When Y4S5O [P21212, orthorhombic] is calculated with PBEsol, the shear modulus (Hill average) is 20.72 GPa, the Young's modulus (Hill average) is 56.88 GPa, the highest zone-centre vibration of the computed cell is 408.3 cm⁻¹ and the energy of mixing from Y2O3 and Y2S3 in the Pbcn structure is 38.56 meV/atom.
We ran LDA on AgPtGa8 [C222, orthorhombic] (remark: doubtful: it includes the strain energy of another functional's geometry) and found that its energy of mixing from PtGa4 and AgGa4 in the Ccce structure is 3.869 meV/atom.
We ran PET-OMAD-S (machine-learned potential) on a neutral missing sulfur atom (site 2 of 3) in Nb2S3Se [P3m1, trigonal] (24-atom supercell, referenced to the pure elements) (remark: doubtful: it includes the strain energy of another functional's geometry) and found that its formation energy is 2.93 eV.
We ran PBEsol on rock-salt InP and found that its volume is 20.2 Å³ per atom. When InP (F-43m) is measured, the volume is 25.41 Å³/atom (diffraction).
When In3AsSb2 [P3m1, trigonal] is calculated with PBE (remark: doubtful), the density of states within about 0.4 eV of the Fermi level is 0.053 states/eV per atom.
We ran PBEsol on the (001) SnHf3O8 surface [Immm, orthorhombic] (t_film = 3.4 Å) and found that its surface energy is 2.17 J/m².
We ran r2SCAN+rVV10 on an isolated sheet of As2O3 [Fdd2, orthorhombic] (3-layer stack) and found that its electron affinity is 2.20 eV.
When the (11-20) SnGe3 surface [P3m1, trigonal] (d_slab = 4.2 Å, hydrogen termination) is calculated with PBEsol, the computed smallest direct gap is 2.756 eV.
When a neutral sulfur-on-antimony antisite in CoSbS [P213, cubic] (simulation box of 24 atoms) is calculated with PBEsol, the mean outward shift of the defect site's first shell of neighbours is -0.163 Å and the largest shift of a host atom is 0.198 Å.
When a fluorine atom occupying a carbon lattice site (site 3 of 3) in Hf2Ti4C3N3 [P1, triclinic] (1 out of 6) is calculated with PBEsol, the density of states within about 0.4 eV of the Fermi level is 0.354 states/eV per atom.
We ran r2SCAN+rVV10 on full-Heusler TiRu2Al (remark: doubtful) and found that its density of states within about 0.4 eV of the Fermi level is 0.714 states/eV per atom.
When the (001) LiGe surface [I41/amd, tetragonal] (t_film = 5.7 Å) is calculated with PBE, the work function is 3.28 eV.
When CdZn2O3 [P3m1, trigonal] is calculated with PBEsol, the lattice constant a is 3.315 Å and the lattice constant c is 16.50 Å.
When a neutral Ti vacancy in TiNiCd [P-62m] (27-atom cell) is calculated with PBEsol, the mean outward shift of the defect site's first shell of neighbours is -0.014 Å and the largest shift of a host atom is 0.136 Å.
When a neutral gold-on-silver antisite in L12 Au3Ag (simulation box of 32 atoms) is calculated with r2SCAN, the density of states within about 0.4 eV of the Fermi level is 0.272 states/eV per atom.
We ran EAM (force field) on NiPtAl14 [Cmmm, orthorhombic] and found that its shear modulus (Hill average) is 36.89 GPa, its Young's modulus (Hill average) is 95.22 GPa, its highest zone-centre vibration of the computed cell is 325.1 cm⁻¹ and its energy of mixing from NiAl7 and PtAl7 in the C2/m structure is 4.434 meV/atom.